Simulation summary

compound; symmetry; experiment; method; volume [Å³ per atom]
CsBiRe₂O₈; P-3m1, no. 164; -; r2SCAN; 22
4H-silicon carbide; -; SiC (R3m): volume = 10.33 Å³/atom (diffraction); r2SCAN; 10